First-principles data

formula, space group, case, theory, remark, result, lab value
C5N4, No. 161, +2% biaxial strain in the (11-20) plane, HSE12, -, calculated smallest direct gap 8.198 eV; median energy of the optical transitions 10.84 eV, -
C17H15NO4, No. 1, -, BEEF-vdW, doubtful: the cell isn't fully relaxed, calculated smallest direct gap 2.398 eV, -
SrTiO3, No. 160, -, GW (G0W0@PBE), -, calculated smallest direct gap 3.882 eV, "SrTiO3 (cubic perovskite, Pm-3m): smallest direct gap = 3.75 eV (Γ-Γ)"
ZnTe, No. 136, -, HSE06, -, calculated smallest direct gap 2.427 eV, ZnTe (F-43m): band gap = 2.39 eV (2 K)